Ga2N (space group P21212) by r²SCAN => ρ 6.05 g/cm³, energy above the convex hull of competing phases 49 meV per atom, E_coh 3.88 eV/atom, D(EF) 0.08 per eV per atom
Tl₂Pd₅NiH (space group P4/mmm, #123) by GGA-PBEsol => max. atomic moment 0.38 Bohr magnetons, spontaneous magnetization 0.04 T, magnitude of the spin polarisation of the Fermi-level density of states 55 %, energy by which FM order is favored over the best competing order 4 meV per magnetic atom
Nb₂Hf₃Ge₃ (space group P6₃/mcm, #193) by r²SCAN => modulus of elasticity in shear 72 GPa, Young modulus 187 GPa
MoVO₅ (space group Cc, #9) by r2SCAN+U => net spin moment 0.00 μB per atom
NaMg4 (space group I-4) by r²SCAN => net spin moment 0.00 μB per atom
Cs3FeI5F (space group Pc) by r2SCAN+U => max. atomic moment 3.62 Bohr magnetons, spontaneous magnetization 0.00 T, energy by which FM order is favored over the best competing order -7.7 meV per magnetic atom
Zr₂GaScNaN₅ (space group P3m1, #156) by r2SCANh => calculated smallest direct band-gap energy Eg,dir 2.65 eV, calculated E_gap with SO coupling 1.90 eV, ρ 5.27 g/cm³, energy above the convex hull of competing phases 46 meV per atom
Ni₄MnY (space group F4̄3m, #216) by r²SCAN => bulk modulus K 147 GPa
Mo₃YO₆ (space group Ia3̄, #206) by r2SCAN+U, by a search for non-collinear orders => net magnetic moment (non-collinear calculation) 0.00 μB per formula unit
(110)-oriented Mn₄CaC₄ surface (space group I4/m, #87) by r²SCAN => E_surf 1.62 J m⁻²
BaVO(H2PO4)(PO4)·H2O (space group P21/c) by r2SCAN+U => V/N 10.8 Å³/atom
PO₂ (space group Cm, #8) by r2SCAN+rVV10 => modulus of elasticity in shear 23.1 GPa, Young modulus 60.2 GPa
Be₂Cu₂O₅ (space group Pmna, #53) by r²SCAN => ρ 4.48 g/cm³, energy above the convex hull of competing phases 126 meV per atom, E_coh 4.83 eV/atom
PdTl (space group P213) by r²SCAN => E_form -0.17 eV/atom
Mn₆VNb (space group Pm3̄, #200), without spin polarization by r²SCAN => ρ 8.20 g/cm³, E_coh 3.37 eV/atom, D(EF) 1.107 per eV per atom
GaZrSi₂ (space group Cmcm, #63) by r²SCAN => V/N 17.5 Å³/atom
MgFe₂Al₂GeV₂O₁₂ (space group R3, #146) by r2SCAN+U => ρ 4.78 g/cm³, energy above the convex hull of competing phases 63 meV per atom
CaSnC₂O₆ (space group P2₁/c, #14) by r2SCAN+rVV10 => ρ 3.78 g/cm³, energy above the convex hull of competing phases 92 meV per atom, E_coh 5.76 eV/atom
BeFe₂W (space group Fm3̄m, #225), double counting: fixed, bands: r2scan, kelvin: 600 by r2SCAN+DMFT at 600 K with a fixed double counting, paramagnetic => largest dynamically screened local magnetic moment along a single axis in the paramagnetic phase (DMFT) 0.07 Bohr magnetons, maximum DMFT instantaneous local moment √⟨m_z²⟩ 1.61 Bohr magnetons
ScV2Ge (space group P4/mmm) by r²SCAN => E_form -0.48 eV/atom
Rh3Sn (space group Pmmn) by r²SCAN => ρ 11.73 g/cm³, energy above the convex hull of competing phases 45 meV per atom, E_coh 5.14 eV/atom, D(EF) 0.98 per eV per atom
Ta₂Se₅ (space group R3̄m, #166) by r2SCAN+rVV10 => ρ 8.04 g/cm³, energy above the convex hull of competing phases 245 meV per atom, E_coh 4.91 eV/atom, D(EF) 0.60 per eV per atom
Cu₂O (space group Fd3̄m, #227) by r2SCAN+rVV10 => V/N 24.2 Å³/atom [experiment: Cu2O (Pn-3m): volume 12.97 Å³/atom (diffraction)]
ordered In₀.₅Al₁.₅O₃ (space group R32, #155) by r²SCAN => ρ 5.08 g/cm³, energy above the convex hull of competing phases 104 meV per atom, E_coh 5.86 eV/atom